Simulation summary

Calculations on Al3Co2 (space group P-3m1) with DFT (LDA) yield an elastic constant C33 of 324.1 GPa, an elastic constant C44 of 86.46 GPa, a Poisson's ratio from the Hill-averaged bulk and shear moduli of 0.261, a longitudinal sound velocity vl (polycrystalline) of 7.338 km s⁻¹, a vt (polycrystal) of 4.171 km s⁻¹ and an elastic Debye temperature θD of 587.6 K.

With DFT-PBEsol, we obtain for NaSeTeY (space group R3m) an elastic constant C13 of 21.05 GPa, an elastic constant C33 of 50.53 GPa, an elastic constant C44 of 20.67 GPa, a Poisson's ratio from the Hill-averaged bulk and shear moduli of 0.242, a longitudinal sound velocity vl (polycrystalline) of 3.731 km s⁻¹ and a vt (polycrystal) of 2.176 km s⁻¹.

With DFT-HSE06, we obtain for wolframite InTaO4 (space group P2/c) a theoretical band gap Eg of 5.34 eV.

Calculations on MgZn3Te4 (space group R3m) with DFT-PBEsol yield a theoretical band gap Eg of 1.28 eV. In experiments on MgZn3Te4 (alloy, F-43m), the band gap is 2.4 eV (UV-vis-NIR transmittance).

With GW (G₀W₀@r²SCAN), we obtain for Al2CNOY (space group R-3m) (same cell size and shape as ScAl2CNO) a theoretical smallest valence-to-conduction band gap at the same k-point of 1.794 eV.

Calculations on IGZO (InGaZnO4) (space group R3m) (uniaxially strained by -1% along [0001]) with r²SCAN+D4 yield a mean atomic volume of 11.5 Å³/atom.

Calculations on Ag5Pt (space group Cmmm) with DFT-PBEsol (remark: without LO-TO splitting) yield a highest-frequency Γ mode without LO–TO splitting of 184 cm⁻¹.

With r²SCAN+rVV10, we obtain for Zr2CoIr3In2 (space group C222) (+2% biaxial strain in the (010) plane) a near-Fermi-level density of states (DOS, window half-width ≈ 0.2 eV) of 0.370 states/eV per atom, an E_strain of 10.08 meV per atom and a ⟨σ∥⟩ (tension positive) of 4.397 GPa.

Calculations on SNF (space group P-421c) (at 2 GPa) with PET-MAD-S 1.6+D3(BJ) (machine-learned potential) yield a mean atomic volume of 13.0 Å³/atom.

Calculations on Al2O8PSb (space group Cmmm) with DFT-PBEsol yield an enthalpy of formation of -2.33 eV per atom.

With PET-OMat-S (machine-learned potential), we obtain for Fe3Al2Ge (space group P-3m1) (remark: without LO-TO splitting) a highest-frequency Γ mode without LO–TO splitting of 366 cm⁻¹.

Calculations on Br2Cl2CsMgRb (space group I4mm) with DFT-PBEsol yield a mean atomic volume of 31.4 Å³/atom.